First-principles data

Experiment gives ZnS (phase not stated) an ionisation energy of 7.6 eV. We ran DFT-PBE on the (11$\bar{2}$0) facet of ZnS (space group R3m, rhombohedral) (5.8-Å-thick slab) and found that its ionisation energy is 6.2 eV.
When the (110) facet of chalcopyrite AgGaS$_{2}$ (6.1-Å-thick slab) is calculated with SCAN, the ionisation energy is 6.2 eV.
When the (11$\bar{2}$0) facet of alpha-LiAlO$_{2}$ (4.2-Å-thick slab) is calculated with PBEsol+D3(BJ), the ionisation energy is 5.3 eV.
When a (001)-oriented film of MgO (roughly 10 angstroms thick) is calculated with optB86b-vdW, the ionisation energy is 5.4 eV.
We ran DFT-PBEsol on the (11-20) surface of Mg3P2 (space group P-3m1) (6.2 Å film) and found that its ionisation energy is 4.7 eV.
We ran DFT-PBEsol on the (100) facet of ScTaO$_{4}$ (space group Cmmm, orthorhombic) (10.0-Å-thick slab) and found that its ionisation energy is 6.3 eV.
When the (001) facet of rocksalt ScN (space group Fm$\bar{3}$m, cubic) (11.2-Å-thick slab) is calculated with DFT-PBE, the ionisation energy is 3.5 eV.
When a 2D sheet of CdTeMoO$_{6}$ (space group P$\bar{4}$2$_{1}$m, tetragonal) (1-layer slab) is calculated with r2SCAN+D3(BJ), the ionisation energy is 8.3 eV.
In experiments on SnSe (orthorhombic (GeS-type, Pnma)), the ionisation energy is 4.92 eV ((100) face, XPS secondary cut-off). We ran rev-vdW-DF2 on a sheet of α-SnSe (space group Pnma) (4 layers) and found that its ionisation energy is 4.5 eV.
We ran HSE06@PBE on a 2D sheet of ZrSSe (space group P3m1, trigonal) (thickness of 5 layers) (remark: doubtful: differences from other cells or methods may come from unequal k-meshes, smearings or other settings) and found that its ionisation energy is 6.2 eV.
We ran r2SCAN+D3(BJ)-ATM on the (11$\bar{2}$0) facet of ilmenite MgSnO$_{3}$ (8.0-Å-thick slab) and found that its ionisation energy is 7.0 eV.
When the (11-20) surface of AlGa2As3 (space group P3m1) (4.0 Å film) is calculated with DFT (r2SCAN), the ionisation energy is 5.6 eV.